Simulation summary

Experimentally, Ti2O3 (R-3c) has a = 5.149, c = 13.642 Å (corundum, 298 K) and a density of 4486 kg/m³, or 4.486 g/cm³ (corundum type).
Q: What does DFT-LDA give for Ti₂O₃ [No. 167]?
A: The a-axis length is 4.992 Å, the unit-cell edge length c is 13.76 Å, the crystal density is 4.822 g/cc and the average nearest-neighbor distance is 1.979 Å.

Experimentally, Ni (Fm-3m) has a C12 of 147.3 GPa (fcc), a C44 of 124.2 GPa (single crystal, 300 K) and an ordered moment of 0.6 μB (fcc, for Ni, 0 K, neutron diffraction).
Task: estimate the r2SCAN meta-GGA result for face-centered cubic Ni.
Answer: elastic modulus C12 171.5 GPa, elastic modulus C44 148.1 GPa and maximum site-projected spin moment 0.825 μB